Simulation summary

uranyl fluoride in #166 by DFT-r2SCAN → cell volume per atom 16.6 A^3/atom [observed: volume 16.03 Å³/atom (diffraction)]
FeScGa2O6 in R3 by r²SCAN+U → cell volume per atom 10.3 A^3/atom